## Mg₂HgTe₃ [P3m1]
r2SCAN+rVV10 results
cell volume per atom: 34 Å³ per atom

## V2O5 [C2/m]
HSE06 results
theoretical band gap: 3.1 eV
measured: V2O5 (Pmmn): band gap 2.1 eV

## Ge₂Te₂S [Cmc2₁], (150) surface
r2SCAN+rVV10 results
vacuum work function: 5.1 eV

## Na3LaO3 [Pm-3m]
r2SCAN+rVV10 results
net magnetization: 0.0 μB/atom

## CuCd2InS4 [I-4]
HSE06 results
theoretical smallest direct gap: 1.46 eV
theoretical band gap including spin-orbit coupling: 1.44 eV

## RbPd₄S₂ [Cmmm]
r2SCAN results
crystal density: 6.89 g/cm3
energy relative to the most stable decomposition products: 36 meV atom⁻¹
E_coh: 3.81 eV per atom
electronic density of states at the Fermi level N(EF): 0.83 per eV per atom

## strontium metatantalate [Pbam]
r2SCAN results
crystal density: 7.54 g/cm3
E_coh: 7.13 eV per atom

## Lu3AlO6 [Cmc21]
r2SCAN results
theoretical band gap: 4.7 eV

## Sr₂SmSbO₆ [P2₁/c]
r2SCAN results
remark: 4f moments left out
net magnetization: 0.0 μB/atom

## Nb₆GaSn [Pm3̄]
r2SCAN results
remark: the magnetic order is undecided
net magnetization: 0.2 μB/atom

## orthorhombic lanthanum gallate [Pnma]
HSE06 results
theoretical smallest direct gap: 5.56 eV
theoretical band gap including spin-orbit coupling: 5.45 eV
crystal density: 7.23 g/cm3
energy relative to the most stable decomposition products: 14 meV atom⁻¹
measured: band gap 4.4 eV, band gap 4.4 eV (orthorhombic perovskite), density 7.208 g/cm³ (perovskite, from unit-cell volume)

## ErBi₃O₆ [R3̄], (101̄0) surface
r2SCAN results
remark: perhaps lowered by a distortion
E_surf: 0.4 J/m2

## Pd₈TcSe₁₅ [P1]
r2SCAN+rVV10 results
shear modulus of elasticity: 20 GPa
elastic modulus: 52 GPa

## HoPdIn [P6̄2m]
r2SCAN results
crystal density: 10.01 g/cm3
energy relative to the most stable decomposition products: -37 meV atom⁻¹
electronic density of states at the Fermi level N(EF): 0.75 per eV per atom

## Na₃GdI₆ [C2]
HSE06 results
theoretical smallest direct gap: 4.09 eV

## ScHf₃N₄ [Pm3̄m], dilute Se impurity
r2SCAN results
heat of solution of selenium on the nitrogen sublattice: 1.48 eV
enthalpy of solution of Se substituting for N at the solubility limit: 4.09 eV
relaxation volume of Se on the N site: 15.3 Å3